First-principles data

Zn2SnCs2Te4 [C2/m] by PBEsol+U -> calculated Eg 0.45 eV
SnTi2S5Se [P3m1] by r²SCAN+D3(BJ) (remark: without LO-TO splitting) -> highest phonon wavenumber at q = 0 (without LO–TO splitting) 385 cm⁻¹
NbTi3N4 [I4/mmm] by PET-OMAD-S (machine-learned potential) (remark: without LO-TO splitting) -> highest phonon wavenumber at q = 0 (without LO–TO splitting) 597 cm⁻¹
InCd2AgS4 [I-42m], (001)-plane biaxial strain: -1.5% by r2SCAN -> strain energy Es 1.619 meV atom⁻¹, avg. in-plane stress (+ = tension) -0.697 GPa
NbVB4 [Pmma], 2 + 2 superlattice by LDA (VWN) -> calculated Eg 0.00 eV
K [Im-3m], (001)-plane biaxial strain: +1% by HSE06 -> calculated Eg 0.00 eV; vs experimental value: unstrained K (bcc, Im-3m): band gap = 0 eV (a metal, no gap)
Hg2Zn3Te5 [R3m] by Stillinger-Weber (force field) -> polycrystalline shear modulus in the Voigt-Reuss-Hill approximation 17.75 GPa, E_Hill 47.48 GPa, elastic modulus C11 79.31 GPa, elastic modulus C12 38.49 GPa, elastic modulus C13 33.38 GPa, elastic modulus C33 71.48 GPa
TlKO [R-3m] by HSE06+D3 -> atomic volume 23.1 A^3/atom; vs experimental value: TlKO (C2/m): volume = 23.41 Å³/atom (diffraction)
BiIrTi [F-43m], at a pressure of 2 GPa by vdW-DF-cx -> calculated minimum direct energy gap 0.835 eV
Th2N2Se [P-3m1], +2% uniaxial strain along [1-100] by r2SCAN -> strain energy Es 3.776 meV atom⁻¹, longitudinal stress in uniaxial tension (+) or compression (−) 2.991 GPa
CdMg2CaO4 [Cmmm] by r2SCAN -> relative permittivity εr (electronic contribution, averaged over directions) 3.700, long-wavelength refractive index n∞ averaged over polarisation directions 1.924
RbCsGeBr2Cl2 [I4mm] by LDA -> atomic volume 33.0 A^3/atom
ZnNi2La2 [C2/m] by PBEsol -> average DOS within approximately ±0.4 eV of the Fermi level 0.800 states/eV per atom
InPd2Mn [Fm-3m], (001)-plane biaxial strain: +1.5% by PBEsol+DMFT -> largest screened d-shell local moment in the paramagnetic phase 4.025 Bohr magnetons, largest instantaneous d-shell moment m_inst 4.102 Bohr magnetons
Zr2AuAg [P4mm] by HSE06 (remark: doubtful: it includes the strain energy of another functional's geometry) -> formation energy -0.36 eV atom⁻¹
CaAu2SiS4 [Pmn2_1] by r2SCAN -> formation energy -0.84 eV atom⁻¹
AlGaScN3 [P3m1], (0001)-plane biaxial strain: -0.75% by r2SCAN -> atomic volume 9.6 A^3/atom
Hf2SnSiO8 [C2/m] by r2SCAN -> harmonic mean of the directional hole effective masses 1.963 mₑ
AlGaB2Sb4 [Amm2] by HSE06 (remark: without LO-TO splitting) -> highest phonon wavenumber at q = 0 (without LO–TO splitting) 544 cm⁻¹
WMg3N3 [Cmcm] by OFR2 -> atomic volume 11.4 A^3/atom
Ga3Zn3Mo [R-3m] by PBEsol -> lowest optical-branch frequency at the BZ center (negative for an imaginary mode) 54.82 cm⁻¹, ab-plane electron-phonon resistivity at 300 K 34.88 micro-ohm cm, phonon-induced electrical resistivity in the c direction at 300 K 51.52 micro-ohm cm, EPC constant λ 0.798, mean free path of electrons at 300 K 3.251 nm
Re2PbO6 [P-31m] by r2SCAN -> average DOS within approximately ±0.2 eV of the Fermi level 0.310 states/eV per atom, spin polarization around the Fermi energy 99.94 %
PbSiGe2 [C2/m], uniaxial strain ε = +2% along [010] by HSE06 -> strain energy Es 3.196 meV atom⁻¹, longitudinal stress in uniaxial tension (+) or compression (−) 1.982 GPa
Cu3Au-type Ni3Mn, uniaxial strain ε = +2% along [110] by MEAM (force field) -> atomic volume 11.4 A^3/atom; vs experimental value: unstrained Ni3Mn (Pm-3m): volume = 11.60 Å³/atom (diffraction)